Calculated properties

According to r2SCAN meta-GGA, NbMnGe (#189) has an atomic volume of 15.4 A^3/atom. When it is measured, the volume is 14.94 Å³/atom (diffraction).